First-principles data

Crystal	Space group	Case	experiment	Functional	Remark	Result
Pb$_{3}$Si	Pmma	-	-	DFT-LDA	-	density of states within about 0.2 eV of the Fermi level 0.266 states/eV per atom
Sr3Cr2O8	R-3m	+0.75% uniaxial strain along [0001]	-	r2SCAN meta-GGA	-	mean transverse strain -0.270 %
BiAsTe$_{3}$	R3m	-	-	r2SCAN+D4	-	volume 31.6 Å³/atom
La$_{2}$YBiTe$_{2}$	Imm2	+2.4% uniaxial strain along [001], other dimensions held	-	HSE06 hybrid DFT	-	density of states within about 0.2 eV of the Fermi level 0.447 states/eV per atom; energy relative to the unstrained cell 5.515 meV/atom; uniaxial stress, positive in tension 2.153 GPa
Co$_{2}$Pt$_{5}$Ni$_{3}$Si$_{5}$	R3m	-	-	r2SCAN meta-GGA	-	lattice constant a 3.745 Å; lattice constant c 52.70 Å; density 10.97 g/cm³; mean distance to the nearest neighbour 2.381 Å
CaSnTe$_{2}$	P4/mmm	-	-	HSE06 hybrid DFT	-	elastic constant C44 14.76 GPa; Poisson's ratio (Hill average) 0.249; longitudinal speed of sound in a polycrystal 3.788 km/s; transverse speed of sound in a polycrystal 2.189 km/s; elastic Debye temperature 226.8 K
SrZrWO$_{6}$	P312	-	-	DFT (PBEsol)	-	volume 14.4 Å³/atom
CdTlSbS	R3m	-	-	MACE-MPA-0 (machine-learned potential)	-	lowest optical phonon at the zone centre (negative if imaginary) 33.24 cm⁻¹
ordered W$_{0.5}$Mo$_{0.5}$S$_{1.25}$Te$_{0.75}$	P3m1	-0.8% uniaxial strain along [11-20]	-	BEEF-vdW	-	volume 21.7 Å³/atom
Hf$_{5}$C$_{4}$P	Immm	-	-	HISS	-	density of states within about 0.2 eV of the Fermi level 0.112 states/eV per atom
Ba$_{2}$MoAgO$_{6}$	C2/m	-	-	r2SCAN meta-GGA	-	energy of formation -2.29 eV/atom
WMoO5	Pmma	-	-	HSE06 hybrid DFT	-	computed band gap 0.00 eV
MoSn$_{3}$S$_{6}$Se$_{2}$	C2/m	-	-	r2SCAN meta-GGA	-	lattice constant a 12.77 Å; lattice constant b 7.537 Å; lattice constant c 7.314 Å; density 4.613 g/cm³; mean distance to the nearest neighbour 2.521 Å; β of the conventional cell 124.8 °
Ta3Nb2Rh	P4/mmm	-	-	SevenNet-l3i5 (machine-learned potential)	-	lowest optical phonon at the zone centre (negative if imaginary) 65.84 cm⁻¹
Ti$_{2}$InN	R3m	-	Ti2InN (hexagonal, P63/mmc): density = 6.54 g/cm³ (X-ray density)	r2SCAN meta-GGA	-	lattice constant a 3.064 Å; lattice constant c 21.20 Å; density 6.492 g/cm³; mean distance to the nearest neighbour 2.316 Å
Hf$_{2}$SnS$_{4}$Se$_{2}$	P3m1	at 1 GPa	-	HSE06+D3	-	mean electron mass 0.47 m_e
C$_{6}$H$_{12}$N$_{2}$O$_{4}$Sn	C2/c	-	-	optB88-vdW	doubtful: it includes the strain energy of another functional's geometry	energy of formation -0.51 eV/atom
CrIr$_{7}$	Fm$\bar{3}$m	-1.5% biaxial strain in the (111) plane	-	PBEsol+SOC	-	density of states within about 0.2 eV of the Fermi level 0.891 states/eV per atom; largest spin moment on one atom 1.586 μB; largest orbital moment on one atom, in size 0.053 μB
La5ScAs6	C2/m	on the lattice of La5ScSb6	-	r2SCAN meta-GGA	-	computed band gap 0.29 eV
KBe$_{4}$As$_{3}$	P4/mmm	-	-	PBEsol+D3	-	energy of formation -0.25 eV/atom
CoNi7	Fm-3m	-	-	MEAM (force field)	-	volume 11.0 Å³/atom
LaAgS	P4/nmm	-	-	MACE-MPA-0 (machine-learned potential)	-	volume 28.7 Å³/atom
FeZn6	Fm-3m	+1% biaxial strain in the (111) plane	-	r2SCAN meta-GGA	-	density of states within about 0.2 eV of the Fermi level 0.304 states/eV per atom; spin polarisation near the Fermi level 12.94 %; energy relative to the unstrained cell 1.787 meV/atom; mean in-plane stress, positive in tension 1.811 GPa
Ca$_{6}$W$_{2}$N$_{6}$O	R$\bar{3}$	at 9 GPa	-	PET-OMat-S (machine-learned potential)	-	volume 15.2 Å³/atom
TiMnO$_{4}$	P2$_{1}$/c	+1% biaxial strain in the (001) plane	-	r2SCAN meta-GGA	-	net moment 0.00 μB/atom
perfluoronaphthalene (C$_{10}$F$_{8}$)	-	-	volume = 11.76 Å³/atom (100 K, diffraction)	rVV10	doubtful: two programs disagree under rVV10	volume 12.0 Å³/atom
Mn$_{2}$Pd$_{4}$InAs	R$\bar{3}$m	-	-	MACE-MPA-0 (machine-learned potential)	-	volume 16.0 Å³/atom
TlTaF$_{8}$	Amm2	-	-	DFT-LDA	doubtful: it relaxed to a cell whose proportions differ from the given one's by over 8%	computed smallest direct gap 2.448 eV
KV$_{2}$S$_{2}$O	P4/mmm	+0.8% biaxial strain in the (001) plane	-	HSE06 hybrid DFT	-	computed band gap 0.00 eV
MgCu$_{7}$S$_{5}$Se$_{3}$	P3m1	-	-	SevenNet-0 (machine-learned potential)	-	volume 19.4 Å³/atom
BaZn$_{2}$Si	P6$_{3}$/mmc	-	-	r2SCAN meta-GGA	-	energy of formation -0.20 eV/atom
La$_{2}$Fe$_{2}$O$_{3}$S$_{2}$	I4/mmm	+1.2% uniaxial strain along [110]	-	DFT (PBEsol)	-	computed band gap 0.00 eV